Calculated properties

δ′-NbN in P63/mmc (started as P63/mmc) was studied in GGA-PBE, where its volume equals 10.7 Å³ per atom. In the lab, NbN (P63/mmc) shows a volume of 10.55 Å³/atom (diffraction).

Within PET-OMAD-S (machine-learned potential), CuBaF4 in No. 36 (-1% [001] uniaxial strain) is found to have a volume of 14.0 Å³ per atom. When unstrained CuBaF4 (Cmc21) is measured, the volume is 14.46 Å³/atom (diffraction).

Within MACE-MPA-0 (machine-learned potential), beta-HgS in F-43m is found to have a volume of 27.1 Å³ per atom. Experimentally, it has a volume of 25.05 Å³/atom (diffraction).

Pt3Cd3Sn2 in Pmm2 was studied in GGA-PBEsol, where its volume equals 19.2 Å³ per atom.

TlIn in R-3m was studied in LDA, where its volume equals 26.2 Å³ per atom.

HfGeW2O10 in No. 25 was studied in SevenNet-l3i5 (machine-learned potential), where its volume equals 13.1 Å³ per atom.

Within LDA, Al5GaP3Sb3 in No. 8 is found to have a volume of 24.2 Å³ per atom.

Ga3PAs2 in No. 186 (+1.6% equibiaxial strain in (10-10)) was studied in GGA-PBEsol, where its volume equals 22.3 Å³ per atom.

Within MACE-MPA-0 (machine-learned potential), Al4NiRhMo2 in No. 166 (external pressure of 4 GPa) is found to have a volume of 13.5 Å³ per atom.

Zn2SnGeO6 in R3 (+1.5% biaxial strain in the (10-10) plane) was studied in GGA-PBE, where its volume equals 11.0 Å³ per atom.

Within GGA-PBE, HfCrFe2 in P4/mmm (-3.6% uniaxial strain along [001]) is found to have a volume of 13.2 Å³ per atom.

Within CHGNet 0.3.0 (machine-learned potential), Mg3SSeTe in No. 156 (+0.5% [11-20] uniaxial strain) is found to have a volume of 27.8 Å³ per atom.